Q: What does PBE+D3 give for Janus SnSSe (-1.6% isotropic strain within the (0001) plane)?
A: The calculated bandgap is 0.72 eV.
In experiments on SnSSe (alloy, P-3m1), the band gap is 1.59 eV (nanostructure, diffuse reflectance).

Q: What does PBE0 give for B1 zinc monoxide?
A: The calculated bandgap is 3.10 eV.
Measurements on ZnO (phase not stated) find a band gap of 3.4 eV (bulk, experimental value).

Q: What does GGA-PBEsol give for cubic perovskite SrNbO3 (ε_[001] = -1%, uniaxial)?
A: The volume per atom is 12.9 Å3/atom.
When unstrained SrNbO3 (Pnma) is measured, the volume is 13.07 Å³/atom (diffraction).

Q: What does PET-OMat-S (machine-learned potential) give for TaWRe2P4 in #38?
A: The VRH shear modulus G is 111.5 GPa, the VRH Young's modulus is 285.1 GPa, the Poisson's ratio (Hill) is 0.279, the aggregate compressional wave velocity VP is 5.470 km s⁻¹, the transverse sound velocity vt of the polycrystalline aggregate is 3.028 km s⁻¹ and the elastic Debye temperature θD is 410.0 K.

Task: estimate the GGA-PBE result for NaMnH3 in #221 (+1.5% isotropic strain within the (111) plane) (remark: not the ground state).
Answer: net spin moment 0.00 Bohr magnetons per atom

Q: What does PBE+U give for NaFe11O17 in #8?
A: The volume per atom is 12.9 Å3/atom.

Task: estimate the GGA-PBE result for La3InN in #221 (constrained to the Lu3InN lattice).
Answer: density of states within about 0.2 eV of the Fermi energy 0.464 states/eV per atom

Q: What does rev-vdW-DF2 give for a free-standing 2D crystal of molybdenum(IV) selenide (MoSe2)?
A: The calculated min. direct gap is 1.492 eV.

Q: What does GGA-PBEsol give for dirubidium molybdate (Rb2MoO4) in #227?
A: The formation energy from the elements is -2.11 eV atom⁻¹.
Measurements on Rb2MoO4 (C2/m) find a formation enthalpy of -1493.7 kJ/mol.

Task: estimate the LDA result for CuInCl4 in #12.
Answer: formation energy from the elements -1.10 eV atom⁻¹

Task: estimate the GGA-PBEsol result for Ag2O3 in Fdd2 (-0.5% uniaxial strain along [001]).
Answer: volume per atom 12.3 Å3/atom
Measurements on unstrained Ag2O3 (Fdd2) find a volume of 12.36 Å³/atom (diffraction).

Q: What does LDA (VWN) give for Al2NP in #164?
A: The density of states within about 0.2 eV of the Fermi energy is 0.297 states/eV per atom and the average Fermi velocity is 9.962 10⁵ m/s.

Task: estimate the PBE+D3(BJ) result for CdPtH6 in #166.
Answer: D_calc 6.093 g/cm3, average nearest-neighbor distance 1.726 angstrom, lattice constant a 7.524 angstrom, lattice parameter c 5.230 angstrom and average H-site bond length (first coordination sphere) 1.648 angstrom

Q: What does GGA-PBE give for VAl3O6 in R3 (-1% biaxial strain in the (0001) plane)?
A: The ε⊥ (normal to the (0001) plane) is 0.648 %.

Task: estimate the GFN1-xTB (tight binding) result for In3GaN3As in #156 (-1% isotropic strain within the (11-20) plane).
Answer: volume per atom 17.8 Å3/atom

Q: What does GGA-PBE give for CoSbO4 in I-4m2 (remark: doubtful)?
A: The highest spin moment of any atom is 0.941 μ_B.

Q: What does GGA-PBEsol give for Co7AuIn4 in #10?
A: The formation energy from the elements is 0.18 eV atom⁻¹.

Task: estimate the GGA-PBEsol result for sodium lanthanum titanate (NaLaTi2O6) in #121 (4 GPa).
Answer: volume per atom 11.2 Å3/atom

Q: What does LDA give for hafnium monosilicide (HfSi) in #65?
A: The density of states within about 0.2 eV of the Fermi energy is 0.421 states/eV per atom and the average Fermi velocity is 5.334 10⁵ m/s.

Task: estimate the PET-OMat-S (machine-learned potential) result for TaNbC2 in #123 (+2% isotropic strain within the (110) plane).
Answer: energy difference ΔE with respect to the unstrained lattice 17.98 meV/atom and mean in-plane stress σ∥ (positive = tensile) 12.22 GPa

Q: What does r²SCAN+rVV10 give for AgMo3 in #221?
A: The volume per atom is 15.6 Å3/atom.

Task: estimate the PBE+D3(BJ) result for W3ReS8 in Pmm2 (+2.4% uniaxial strain along [001]).
Answer: volume per atom 17.6 Å3/atom

Task: estimate the GGA-PBE result for VCo2Ni in #166.
Answer: highest spin moment of any atom 0.410 μ_B

Task: estimate the PBE+D2 result for shandite Co3Sn2S2 (nonmagnetic calculation) (remark: doubtful: it includes the strain energy of another functional's geometry).
Answer: total energy with respect to the ferromagnetically initialised solution 10.85 meV per Co atom